PBE+U predicts that VCuKO3 (C2/c, no. 15) has a magnetization M of 0.2 μB per atom.
LAK predicts that Al2NiCo (P4/mmm, no. 123) (-2.4% biaxial strain in the (110) plane) has a magnetization M of 0.3 μB per atom.
GGA-PBEsol gives Ni9PtFeMn (P3m1, no. 156) a magnetization M of 1.0 μB per atom.
GGA-PBEsol predicts that Co2FeMn (Imm2, no. 44) has a magnetization M of 2.2 μB per atom.
WC gives Fe2CoNi (Cm) (at 10 GPa) a magnetization M of 1.8 μB per atom.
r²SCAN gives ErNaS2 (R-3m, no. 166) a magnetization M of 0.8 μB per atom.
WC gives B2 MnNi (+1.5% shear strain between [001] and [110]) a magnetization M of 2.2 μB per atom.
GGA-PBEsol gives NiMn2Fe (P4/mmm, no. 123) (on the lattice of FePt2Ni) (remark: doubtful) a magnetization M of 2.3 μB per atom.
HSE predicts that InMn2NaTe4 (I-42m, no. 121) has a magnetization M of 0.0 μB per atom.
rev-vdW-DF2 gives CdI2-type FeBr2 a magnetization M of 0.0 μB per atom. In the lab, it shows a saturation moment per atom of 1.416 μB (in a saturating field, 4.2 K, magnetization above the metamagnetic transition at 3.15 T).
GGA-PBEsol gives CaCu5-type Ni5La (at 16 GPa) (remark: doubtful) a magnetization M of 0.2 μB per atom.
r2SCAN+rVV10 predicts that rhombohedral V2O3 (+2.4% uniaxial strain along [0001], other dimensions held) has a magnetization M of 0.8 μB per atom.